CsTe2O6 (R-3m): calculated and measured properties

Lattice constant a: expt.: 7.269 Å (110 K, diffraction); 7.292 Å; 7.279 Å (298 K, diffraction) | calculated: PBE 7.43 Å; PBEsol 7.344 Å; r2SCAN 7.317 Å